DFT results

LDA run on VTaNbC3 (No. 156) finished: average DOS within approximately ±0.2 eV of the Fermi level = 0.404 states/eV per atom
PBE+rVV10L run on LuNbSe4 (P-6m2), -0.5% biaxial strain in the (0001) plane finished: average DOS within approximately ±0.2 eV of the Fermi level = 1.038 states/eV per atom
PBEsol run on SnSiO4 (I-4), +0.5% biaxial strain in the (110) plane (remark: without LO-TO splitting) finished: maximum zone-center phonon frequency (no LO-TO splitting) = 939 cm⁻¹
SevenNet-0 (machine-learned potential) run on Ni3Cd3AlAs (No. 25) finished: ΔEf = -0.04 eV atom⁻¹
PBE run on CrFeB2 (No. 109), -1% [110] uniaxial strain finished: length of lattice vector a = 2.916 angstrom, unit-cell parameter c = 15.41 angstrom, mass density = 6.564 g/cm^3, mean nearest-neighbor separation = 1.962 angstrom, minimum first-shell coordination distance d_min of Fe = 2.129 angstrom, distance from iron to the furthest atom in its first coordination sphere = 2.233 angstrom
r²SCAN run on ZrSiO4 (No. 141), -3% [110] uniaxial strain finished: total energy per atom referenced to zero strain = 4.882 meV/atom, longitudinal stress in uniaxial tension (+) or compression (−) = -4.706 GPa
PBEsol run on Mg10AlAs (No. 38), +1.2% [010] uniaxial strain finished: length of lattice vector a = 10.13 angstrom, unit cell dimension b = 3.223 angstrom, unit-cell parameter c = 15.67 angstrom, mass density = 2.238 g/cm^3, mean nearest-neighbor separation = 3.003 angstrom, minimum first-shell coordination distance d_min of Mg = 2.900 angstrom
r²SCAN run on Hf3Ni2Si3 (No. 63) finished: average DOS within approximately ±0.4 eV of the Fermi level = 0.441 states/eV per atom
PBEsol run on NiMnV2O7 (No. 5) finished: ΔEf = -1.92 eV atom⁻¹
PBE+D3(BJ) run on Mg2CdZnO4 (No. 156), P3m1 ordered phase, 10% dissimilar pairs (remark: doubtful: it includes the strain energy of another functional's geometry) finished: E_rel (reference: P3m1 ordering, 40% unlike pairs) = 6.425 meV/atom
TASK run on TiSiO4 (No. 65) finished: reciprocal of the direction-averaged inverse hole effective mass = 1.863 m0
revTPSS run on HfTiO4 (No. 109), under an applied pressure of 15 GPa finished: reciprocal of the direction-averaged inverse hole effective mass = 1.854 m0
LDA run on VSSe (No. 187), in the unit cell of NbSSe finished: average DOS within approximately ±0.2 eV of the Fermi level = 0.846 states/eV per atom, spin polarization near EF = -28.75 %, highest spin magnetic moment among all atomic sites = 0.621 Bohr magnetons
PBEsol run on wurtzite LiBr, -3% [1-100] uniaxial strain (remark: without LO-TO splitting) finished: maximum zone-center phonon frequency (no LO-TO splitting) = 340 cm⁻¹ [experiment: LiBr (Fm-3m): highest zone-centre phonon 171 cm⁻¹ (film, 295 K, far-infrared transmission minimum)]
rev-vdW-DF2 run on Pb2AsF (Pmmn) finished: ΔEf = -0.84 eV atom⁻¹
PBE run on CoSi (No. 225) finished: average DOS within approximately ±0.2 eV of the Fermi level = 0.754 states/eV per atom, ⟨vF⟩ = 4.281 10⁵ m/s, relative energy vs. the P213 polymorph = 702.2 meV/atom
PBEsol run on SrPdO2 (No. 123), biaxially strained by +1% in the (100) plane finished: average DOS within approximately ±0.2 eV of the Fermi level = 0.525 states/eV per atom, ⟨vF⟩ = 2.537 10⁵ m/s, total energy per atom referenced to zero strain = 1.620 meV/atom, direction-averaged in-plane stress σip (positive for tension) = 1.928 GPa
r²SCAN run on ScGe2SbS5 (P3m1) finished: reciprocal of the direction-averaged inverse hole effective mass = 0.854 m0
SevenNet-l3i5 (machine-learned potential) run on BiPd (Cmc21), +0.8% biaxial strain in the (100) plane finished: cell volume per atom = 22.1 Å^3/atom [experiment: unstrained BiPd (Cmc21): volume 20.90 Å³/atom (diffraction)]
r²SCAN run on YCoWO6 (P-31c) finished: total magnetic moment per atom = 0.00 Bohr magnetons per atom
r²SCAN run on HfNb2N3 (I4/mmm), +0.5% biaxial strain in the (110) plane finished: average DOS within approximately ±0.2 eV of the Fermi level = 0.309 states/eV per atom, total energy per atom referenced to zero strain = 1.151 meV/atom, direction-averaged in-plane stress σip (positive for tension) = 3.271 GPa
MACE-MPA-0 (machine-learned potential) run on Ti3C2Ge (P63/mmc), -0.75% biaxial strain in the (0001) plane finished: lowest ω_opt(Γ) (< 0 if imaginary) = 78.90 cm⁻¹
PBEsol run on MgZnSe2 (No. 160) finished: mass density = 4.242 g/cm^3, mean nearest-neighbor separation = 2.482 angstrom, length of lattice vector a = 4.082 angstrom, unit-cell parameter c = 40.29 angstrom, mean distance d_avg of the 4 nearest atoms from the Se site = 2.507 angstrom
PBE+D3(BJ) run on VMoS2Se2 (No. 156), biaxially strained by -0.75% in the (0001) plane (remark: doubtful: the average over energy may be far from the value at the Fermi level itself, and can even change the other way) finished: average DOS within approximately ±0.2 eV of the Fermi level = 0.287 states/eV per atom
LDA run on Zr2Mo3C3Sn2 (No. 156) finished: average DOS within approximately ±0.2 eV of the Fermi level = 0.678 states/eV per atom
SevenNet-0 (machine-learned potential) run on ScCu2InO4 (No. 12), biaxially strained by +1.2% in the (100) plane finished: cell volume per atom = 13.9 Å^3/atom
non-SCC DFTB (tight binding) run on SiO2 (No. 64) finished: cell volume per atom = 16.5 Å^3/atom [experiment: SiO2 (P3221): volume 12.55 Å³/atom (diffraction)]
PBE run on Rh finished: vt (polycrystal) = 3.569 km/s, θD from elastic constants = 488.9 K [experiment: transverse speed of sound 3470 m/s, Debye temperature 480 K (low-temperature value)]
PBEsol run on GaAl4Sb5 (No. 44), biaxially strained by +0.75% in the (100) plane finished: computed minimum vertical band gap = 0.946 eV [experiment: Al0.8Ga0.2Sb (alloy, F-43m): band gap 1.49 eV (300 K, cast ingot, p-type 8.6e17 to 2.8e18 cm-3, optical)]
LDA run on CsGeI2Br (Fmmm) (remark: doubtful) finished: conduction-band effective mass = 0.16 m0
PBE run on In2Ga2S3Se (No. 6) finished: conduction-band effective mass = 0.48 m0
SCAN run on WSnC2 (No. 156) (remark: doubtful: it includes the strain energy of another functional's geometry) finished: ΔEf = 0.90 eV atom⁻¹